DFT results

CoF6KZn [C2/m] | r2SCAN | max. atomic spin moment ms: 3.210 μ_B
cubic Mn7O12Pb | PBE+U | max. atomic spin moment ms: 4.010 μ_B; vs lab value: Mn7O12Pb (R-3): ordered moment = 3.64 μB (for Mn, the largest of three sites' main Fourier components, at 1.5 K, by neutron diffraction, on a powder)
Fe4Ga2Lu [P4_2/mnm] | PBE | max. atomic spin moment ms: 1.970 μ_B
RbCoRe2O8 [P-3m1] | r2SCAN | max. atomic spin moment ms: 2.190 μ_B